DFT results

We ran diffusion Monte Carlo on cohesion (with LDA's fixed nodes) on Sb2TeSe2 (space group R3m) and found that its atomisation energy per atom calculated with diffusion QMC is 2.806 eV per atom.
When triclinic F$_{5}$MgMn (space group P-1, No. 2) is calculated with r2SCAN+U, the maximum on-site magnetic moment is 3.27 μB, the saturation magnetic polarisation J$_{s}$ is 0.00 T and the energy advantage of parallel spin alignment over the best alternative arrangement is -11 meV per magnetic atom.
When trigonal ordered Ba$_{0.5}$Sr$_{0.5}$Fe$_{2}$O$_{4}$ (space group P-31m, No. 162) is calculated with r2SCAN+U, the elastic shear modulus is 35 GPa and the Young modulus is 93 GPa.
When hexagonal AlC$_{2}$Nb$_{4}$ (space group P6$_{3}$/mmc, No. 194) is calculated with r2SCAN, the ΔE$_{f}$ is -0.5 eV per atom.
We ran r2SCAN on GdNi2P2 (space group I4/mmm) and found that its net magnetic moment μ is 0.0 μB per atom.
We ran r2SCAN on the (20-21) surface of Mn2Fe7 (space group P-3m1) and found that its specific surface energy is 2.4 J/m^2.
When monoclinic AlB$_{2}$BiO$_{6}$ (space group C2, No. 5) is calculated with HSE06, the calculated E$_{gap}$ is 5.5 eV.
When wolframite NiO$_{4}$W is calculated with r2SCAN+U, the calculated smallest direct gap is 3.28 eV. Measurements on NiO4W (P2/c) find a smallest direct gap of 3.0 eV (nanostructure, UV-Vis-NIR absorbance).
When karrooite (MgO$_{5}$Ti$_{2}$) is calculated with r2SCAN, the elastic shear modulus is 79 GPa and the Young modulus is 207 GPa. Measurements on MgO5Ti2 (Cmcm) find a Young's modulus of 250 GPa (298 K).
We ran r2SCAN+rVV10 on tetragonal ordered BeTe$_{0.75}$Se$_{0.25}$ (space group I-42m, No. 121) and found that its incompressibility is 65 GPa.
We ran r2SCAN+D4 on monoclinic CF$_{4}$(10-1) (space group C2/c, No. 15) and found that its ionization potential is 10.9 eV.
When monoclinic Ba$_{2}$H$_{10}$Mg$_{3}$ (space group C2/m, No. 12) is calculated with r2SCAN, the incompressibility is 41 GPa.